First-principles data

Q: What does PBEsol give for WO3 (tungstic oxide) in P-421m, #113 ((110) biaxial strain, ε = +1%)?
A: The elastic strain energy is 1.944 meV/atom and the ⟨σ∥⟩ (tension positive) is 2.446 GPa.

Task: estimate the PBEsol result for Co3Ni3Ru2 in Pmmm.
Answer: atomic volume 11 Å³/atom

Q: What does LDA give for Mg3Cu4Sn in I4/mmm, #139 (lattice fixed to that of Mg3Cu4Al)?
A: The DOS near EF (about ±0.2 eV) is 0.232 states/eV per atom.

Q: What does PBEsol give for CdSn5Te6 in C2/m, #12 ((001) biaxial strain, ε = +1%)?
A: The atomic volume is 31 Å³/atom.

Q: What does r2SCAN give for Ti2NiSi2 in P4/mbm (on the lattice of Ti2IrSi2)?
A: The DOS near EF (about ±0.2 eV) is 0.547 states/eV per atom.

Task: estimate the r2SCAN result for FeZn7 in Fm-3m, #225.
Answer: calculated bandgap 0.0 eV

Task: estimate the r²SCAN+D3(BJ) result for Ta2Te3 in C2/m, #12 (uniaxial strain ∥ [010]: -1%).
Answer: calculated bandgap 0.0 eV

Task: estimate the HSE06 result for LiLu2NbO6 in P21/c (+1.6% biaxial strain in the (010) plane).
Answer: maximum first-shell bond length around lutetium 2.794 Å and strain component in the direction normal to (010) -0.923 %

Task: estimate the PBEsol result for Re3Pb in P4mm, #99 (lattice fixed to that of Mn3Pb).
Answer: DOS near EF (about ±0.4 eV) 1.014 states/eV per atom

Q: What does HSE06 give for VAu in P21/m (remark: doubtful: it includes the strain energy of another functional's geometry)?
A: The enthalpy of formation is 0.0 eV/atom.

Q: What does PBEsol+D3(BJ) give for KCdCO3F in P-6m2, #187?
A: The atomic volume is 14 Å³/atom.
In the lab, it shows a volume of 14.44 Å³/atom (293 K, diffraction).

Q: What does PET-OMat-S (machine-learned potential) give for Yb2O2Te in P-3m1, #164 (under 3 GPa)?
A: The elastic tensor component C44 is 74.20 GPa, the Poisson's ratio (Hill) is 0.277, the longitudinal wave velocity of the polycrystalline aggregate is 4.545 km s⁻¹, the transverse wave speed cT in a polycrystalline solid is 2.525 km s⁻¹ and the elastic-constant Debye temperature TD is 321.5 K.

Task: estimate the PBEsol+DMFT result for FePt2Zn in P4/mmm, #123.
Answer: largest local d moment surviving at long times in the paramagnet 2.708 μB and largest equal-time local magnetic moment of any d shell 2.891 μB

Q: What does r2SCAN give for Zn5CdSiO8 in Immm, #71?
A: The a is 5.962 Å, the unit-cell edge length b is 6.193 Å, the c-axis length is 8.604 Å, the crystallographic density Dx is 6.224 g/cm3 and the mean nearest-neighbor separation is 1.985 Å.

Task: estimate the PET-OMAD-S (machine-learned potential) result for BeTiIrGa in F-43m, #216.
Answer: atomic volume 13 Å³/atom

Task: estimate the SevenNet-0 (machine-learned potential) result for ReNi4 in I4/m, #87.
Answer: arithmetic mean of the Voigt and Reuss shear moduli 58.26 GPa, polycrystalline Young's modulus (Hill) 162.0 GPa, elastic tensor component C11 304.7 GPa, elastic tensor component C12 209.0 GPa, elastic tensor component C13 224.3 GPa and elastic tensor component C33 291.1 GPa